Calculations on B6N5P [R3] with PBEsol (remark: without LO-TO splitting) yield a highest Γ-point phonon frequency of 1088 cm^-1.

With PBE, we obtain for Ga13Nb5 [Cmmm] (ε_[001] = -1%, uniaxial) a V/N of 16.2 Å^3/atom. Experiment gives unstrained Ga13Nb5 (Cmmm) a volume of 15.99 Å³/atom (diffraction).